Calculated properties

Task: estimate the PBE result for CuIn₅Se₈ (P-42m) (+2% isotropic strain within the (001) plane) (remark: doubtful: the gap is so narrow that the bands may be crossed or inverted).
Answer: calculated VBM–CBM gap 0.13 eV
In the lab, CuIn5Se8 (P-42m) shows a band gap of 1.32 eV (film).

Q: What does PBE+D3(BJ) give for cubic Na3SbSe4 (I-43m)?
A: The calculated VBM–CBM gap is 0.85 eV.